Calculated properties

Q: What does HSE give for an O-on-N substitution (site 2 of 3) in Al₂Ga₆N₃As₅ (P1) (substitution level 1/6)?
A: The computed energy separation between the highest filled and lowest empty states is 0.000 eV.

Q: What does GGA-PBEsol give for a (001)-oriented Sc₂SiSe surface (Cmcm) (film thickness 3.7 Å)?
A: The specific surface energy is 1.33 J/m^2.

Task: estimate the r²SCANh result for a vanadium-on-Ta substitution in TaO₂ (I4₁/a) (substitution level 1/8) (remark: doubtful: the moment doesn't fit the electron count, so bands are partly filled on this k-mesh).
Answer: computed maximum gap around the Fermi energy 2.312 eV, computed energy separation between the highest filled and lowest empty states 0.000 eV, total spin magnetic moment of the cell 3.25 μB and max. atomic spin moment ms 2.247 μB
In experiments on TaO2 (P42/mnm), the band gap is 0.3 eV (film, spectroscopic ellipsometry).

Q: What does OFR2 give for Ag₂₅Ge₂ (I4/mmm) (pair in the middle configuration) (remark: doubtful: it includes the strain energy of another functional's geometry)?
A: The defect–defect interaction energy (negative if attractive) is 0.084 eV.

Q: What does SCAN+rVV10 give for the (10-10) surface of Ca3ZnAl3Sn2 (P-62m) (6.3 Å film)?
A: The DOS near EF (about ±0.2 eV) is 0.591 states/eV per atom.

Q: What does PBEsol+D3(BJ)-ATM give for cubic Laves phase Al₂Pu?
A: The max. atomic spin moment ms is 4.789 μB.

Q: What does GGA-PBEsol give for a Mn-on-Cu substitution (site 1 of 3) in Sn₆Cu₅Co (R3̄) (substitution level 1/20)?
A: The DOS near EF (about ±0.4 eV) is 0.465 states/eV per atom and the max. atomic spin moment ms is 2.602 μB.

Q: What does r²SCAN give for AlCu₅Co₂ (R3̄m)?
A: The DOS near EF (about ±0.4 eV) is 0.455 states/eV per atom, the spin polarisation of the electronic states near the Fermi level is -36.74 % and the max. atomic spin moment ms is 1.963 μB.